DFT results

Calculations on cubic intermetallic PdAl2 (Fm-3m) (under biaxial strain of +3.6% in the (001) plane) with PET-MAD-S 1.6 (machine-learned potential) yield an energy relative to the unstrained cell of 17.89 meV/atom and a mean in-plane stress, positive in tension of 4.836 GPa.
With GGA-PBEsol, we obtain for TaNbCo2Si2 (P-4m2) (remark: doubtful) a mean electronic relative permittivity of 20.97 and a long-wavelength refractive index (mean over directions) of 4.580.
Calculations on monoclinic ordered CdBr1.5Cl1.5 (C2) (P = 1.5 GPa) with GGA-PBEsol yield a lattice constant a of 10.59 Å, a lattice constant c of 7.170 Å, a density of 4.356 g/cm³, a mean distance to the nearest neighbour of 2.465 Å, a shortest distance from Cl to its first shell of neighbours of 2.390 Å and a longest distance from Cl to its first shell of neighbours of 2.492 Å.
With PET-OMat-S (machine-learned potential), we obtain for wurtzite SiGe (P63mc) a volume of 21.9 Å³ per atom.
Calculations on trigonal calcium zinc oxide Ca2ZnO3 (P-3m1) with GGA-PBEsol yield a hole mass (harmonic mean over directions) of 0.880 m_e, a shear modulus (Hill average) of 45.96 GPa, a Young's modulus (Hill average) of 123.7 GPa, an elastic constant C11 of 208.4 GPa and an elastic constant C12 of 116.2 GPa.
With GAM, we obtain for monoclinic Al2Cu2S2SeTe (Cm) a formation energy of -0.04 eV per atom.
Calculations on tetragonal ClFr2I4NbSe (I4mm) with r²SCAN yield a mean electron effective mass of 1.06 electron masses.
With PET-OMAD-S+D3(BJ) (machine-learned potential), we obtain for cubic intermetallic LiCaZrAu (F-43m) a lowest optical phonon at the zone centre (negative if imaginary) of 98.10 cm⁻¹.
With OFR2, we obtain for L10 iron platinum (P4/mmm) a net magnetic moment of 1.64 μB per atom. Experimentally, it has a net moment of 1.7 μB/atom.
With HSE06, we obtain for cubic dicalcium stannide (uniaxial [001] strain of +2%) a calculated smallest direct gap of 1.153 eV. As measured, unstrained Ca2Sn (PbCl2 type, Pnma) has a band gap of 0.9 eV.
Calculations on tetragonal GeMoN4Na2 (I-4) (uniaxial [001] strain of -1.6%) with r²SCAN yield a lowest optical phonon at the zone centre (negative if imaginary) of 124.8 cm⁻¹, a mean electronic relative permittivity of 5.228, a long-wavelength refractive index (mean over directions) of 2.287 and a birefringence (extraordinary less ordinary index) of 0.004.
Calculations on rhombohedral Ge4MgSSe4 (R3m) with r²SCAN yield a mean electron effective mass of 0.31 electron masses.
Calculations on trigonal tungsten molybdenum carbide WMoC (P-3m1) with PET-MAD-S 1.6 (machine-learned potential) yield a bulk modulus of 285 GPa.
With rev-vdW-DF2, we obtain for monoclinic cadmium mercury zinc selenide Cd2Hg2ZnSe5 (Cm) (remark: doubtful: it includes the strain energy of another functional's geometry) a formation energy of -0.40 eV per atom.
Calculations on MgCdHg3S5 (R3m) with HSE06 yield a calculated band gap of 1.13 eV.
With HSE06, we obtain for cubic hafnium tin oxide Hf3SnO8 (P-43m) a calculated smallest direct gap of 5.873 eV.
Calculations on tetragonal intermetallic Ti2Ru3AgAl2 (I-4m2) with GGA-PBEsol yield a lowest optical phonon at the zone centre (negative if imaginary) of 131.3 cm⁻¹, a resistivity from phonons at 300 K (in the basal plane) of 23.27 μΩ cm, a resistivity from phonons at 300 K (along c) of 59.07 μΩ cm, an electron-phonon coupling constant λ of 0.229 and an electrons' mean free path at 300 K of 7.119 nm.
With MACE-MPA-0 (machine-learned potential), we obtain for Z-phase TaCrN (P4/nmm) a shear modulus (Hill average) of 122.5 GPa, a Young's modulus (Hill average) of 318.9 GPa, an elastic constant C11 of 502.0 GPa, an elastic constant C12 of 231.4 GPa, an elastic constant C13 of 167.8 GPa and an elastic constant C33 of 339.4 GPa.
With r²SCAN+D3(BJ), we obtain for orthorhombic cupric telluride (+4.5% biaxial strain in (001), no Poisson relaxation) a mean distance to the nearest neighbour of 2.619 Å, a shortest distance from Te to its first shell of neighbours of 2.619 Å and a longest distance from Te to its first shell of neighbours of 2.659 Å.
With HSE06, we obtain for trigonal Mg2S3SeZn2 (P3m1) a calculated band gap of 3.27 eV.
Calculations on hexagonal chromium dinitride (P-6m2) with PET-OMat-S+D3(BJ) (machine-learned potential) yield a lowest optical phonon at the zone centre (negative if imaginary) of 620.1 cm⁻¹.
With HSE06, we obtain for W5Nb3 (P-4m2) (remark: doubtful) a density of states within about 0.2 eV of the Fermi level of 0.725 states/eV per atom.
Calculations on monoclinic barium copper silver oxide Ba2CuAg3O4 (C2/m) with GGA-PBEsol yield a static dielectric constant of 18.2.
Calculations on tetragonal lanthanum iridium zinc boride LaIr2Zn2B (P4/mmm) with HSE12s yield a density of states within about 0.2 eV of the Fermi level of 0.227 states/eV per atom.